DFT results

Formula & Symmetry & Case & Theory & Remark & Result & expt. \\
\hline
Fr2MoCuI6 & Fm-3m & - & DFT-HSE06 & not the ground state & average volume per atom 38.8 Å³/atom & - \\
tungsten digermanide (WGe2) & I4/mmm & +1.5% strain along the [100] axis, no transverse cell relaxation & DFT-HSE06 & - & computed bandgap energy 0.00 eV & - \\
K5AuO2S & P4/mmm & - & DFT-HSE06 & - & computed bandgap energy 2.69 eV & - \\
MgSn2S3 & P-3m1 & - & DFT-HSE06 & - & computed minimum direct band gap 0.587 eV & - \\
aluminum monoxycarbide (Al2CO) & I-42d & - & SevenNet-0 (machine-learned potential) & - & lowest optical-branch frequency at the BZ center (negative for an imaginary mode) 204.5 cm^-1 & - \\
beta-tin & - & +3% strain along the [110] axis, no transverse cell relaxation & DFT-PBEsol & - & resistivity ρ at 300 K 11.4 micro-ohm cm & unstrained Sn (I41/amd): resistivity = 11.5 μΩ cm (polycrystal, 273 K, handbook value) \\
chalcopyrite copper gallium selenide & I-42d & -0.5% (100) biaxial strain & DFT-HSE06 & - & computed bandgap energy 1.37 eV & unstrained CuGaSe2 (chalcopyrite, I-42d): band gap = 1.7 eV \\
Ba2MgAu & P4/mmm & - & DFT-r2SCAN & - & electronic density of states near the Fermi level (within about 0.2 eV) 0.983 states/eV per atom; average Fermi velocity 4.087 10⁵ m/s; direction-averaged ω_p 4.114 eV; in-plane Drude plasma frequency 4.200 eV; unscreened plasma frequency along c 3.937 eV; orientationally averaged ρλ figure of merit 14.69 10⁻¹⁶ Ω m² & - \\
Hf2Ge & I4/mcm & +1.5% axial strain in the [100] direction & rev-vdW-DF2 & - & average volume per atom 19.2 Å³/atom & - \\
SrMoF6 & P312 & - & HLE17 & - & net spin moment 0.25 μ_B/atom & - \\
Mn3Ga2Al & Cmmm & - & PBEsol+SOC & - & net spin moment 1.25 μ_B/atom & - \\
ZnAl2SnN4 & I-4 & - & PET-MAD-S 1.6+D3(BJ) (machine-learned potential) & - & average volume per atom 11.7 Å³/atom & - \\
Rb3BiSe4 & I-43m & - & PET-OMAD-S (machine-learned potential) & - & ΔE_f -0.74 eV/atom & - \\
ruthenium diboride (RuB2) & Pmmn & - & rMS-RPBEl & - & electronic density of states near the Fermi level (within about 0.2 eV) 0.199 states/eV per atom & - \\
Ge3SeS5 & R3 & - & HSE06+D3(BJ) & - & electron band mass 0.32 m_e & - \\
AgCu4 & I4/m & - & DFT-HSE06 & without LO-TO splitting & highest optical phonon frequency at Γ 197 cm^-1 & - \\
Rb3K3Hg3TeSe2 & Imm2 & - & DFT-r2SCAN & - & average high-frequency dielectric constant 5.614; directionally averaged long-wavelength refractive index 2.369 & - \\
LaIrAs & I41md & +2% biaxial strain in the (100) plane, other dimensions held & DFT-r2SCAN & - & electronic density of states near the Fermi level (within about 0.2 eV) 0.538 states/eV per atom; E_strain 15.30 meV atom⁻¹; direction-averaged in-plane stress σ_ip (positive for tension) 5.295 GPa & - \\
YTl2BiSeS3 & Pm & - & DFT-PBEsol & without LO-TO splitting & highest optical phonon frequency at Γ 245 cm^-1 & - \\
AgAlTe2 & I-42d & - & PET-MAD-S 1.6 (machine-learned potential) & - & average volume per atom 30.7 Å³/atom & volume = 29.31 Å³/atom (diffraction) \\
ordered Mg0.25Cd0.75S & R3m & - & DFT-PBEsol & - & average volume per atom 24.2 Å³/atom & - \\
ordered Si0.5Ge0.5 & P-6m2 & - & DFT-PBEsol & - & lowest optical-branch frequency at the BZ center (negative for an imaginary mode) 66.98 cm^-1; κ_ph(300 K) perpendicular to the c axis 79.86 W m⁻¹ K⁻¹; orientation-averaged phonon thermal conductivity at 300 K for isotopically pure material 85.76 W m⁻¹ K⁻¹ & - \\
Co7Ge & Fm-3m & - & MS-B86bl & - & electronic density of states near the Fermi level (within about 0.2 eV) 0.463 states/eV per atom; spin polarisation of the electronic states near the Fermi level -16.14 %; largest atomic spin magnetic moment 1.701 μB & - \\
Hf4RhGa & P4/mmm & - & DFT-r2SCAN & - & ΔE_f -0.51 eV/atom & - \\